Formula  Symmetry  Case  Functional  Remark  Net moment [μB/atom]  experiment
TiCo6Ge5  Cmmm, no. 65  -  HSEsol  -  0.5  -
Re2VS4Te2  P3m1, no. 156  -  rev-vdW-DF2  -  0.1  -
Co2VSi2  I4/mmm  on the lattice of Co2ZrSi2  WC  -  0.3  -
C4H12Cl2CuN20  P4nc, no. 104  -  HISS  -  0.0  -
NiGeO3  R-3  R-3 order with 25% unlike pairs  vdW-DF-C09  -  0.4  -
CoNiZrSi2  F222  on the lattice of CoPdZrSi2  PBEsol  -  0.0  -
CoPt2Ni5  I4/mmm, no. 139  [001] axis strained by +1.5%, remaining dimensions unchanged  LDA  -  0.7  -
FeTe  Fm-3m  -  PBEsol  not the ground state; doubtful  1.4  -
CaSrCrSnO6  F-43m, no. 216  -  GAM  -  0.2  -
LaMn7O12  Im-3, no. 204  -  r2SCAN  -  1.4  LaMn7O12 (C2/m): net moment 0.2 μB/atom (a remanent moment, at a low temperature, by magnetisation measurements, on a polycrystal)
NaMnPO5  P-1  +1.5% shear strain between [001] and [010]  PBEsol  -  0.0  -
Mn7Ru  Im-3m  -  rMS-RPBEl  doubtful: the cell isn't fully relaxed  1.1  -
PuCo2  Fd-3m  -  PBEsol  doubtful  1.1  -
Mn2Co2Pd2GaAl  P-4m2, no. 115  -  PBEsol  -  1.2  -
BaVO2H  P4/mmm, no. 123  -  N12  -  0.0  -
C18H19Cl2FeN6O3S2  Cc, no. 9  -  LDA+U  -  0.1  -
MnCu2Zn  P4/mmm, no. 123  -  r2SCAN  -  0.0  -
GdTiO3  P63/mmc  -  r2SCAN  -  1.4  GdTiO3 (phase not stated): saturation moment per atom 1.2 μB (4.2 K, saturation at 6.0 T, magnetization)
full-Heusler MnCo2Ge  -  biaxially strained by -1% in the (111) plane  HSE06  -  1.3  unstrained MnCo2Ge (Heusler, Fm-3m): saturation moment per atom 1.23 μB
NbRuCoGa  F-43m  -  MS-PBEl  -  0.2  -
Ta5VCo10  Immm, no. 71  biaxially strained by +1.5% in the (001) plane  r2SCAN  doubtful: it relaxed to a cell whose proportions differ from the given one's by over 8%  0.6  -
MoRu6Co3  P3m1, no. 156  biaxially strained by +3% in the (10-10) plane  r²SCAN+rVV10  doubtful: the cells may differ in a second way, such as a distortion that only some of them made, so their differences needn't come from the stated change  0.6  -
iron palladium  Pm-3m, no. 221  -  WC  not the ground state  1.7  FePd (alloy, Fm-3m): saturation moment per atom 1.685 μB (magnetic induction)
FePt2Ga  I4/mmm, no. 139  [001] axis strained by +2%, remaining dimensions unchanged  PBEsol  -  0.8  -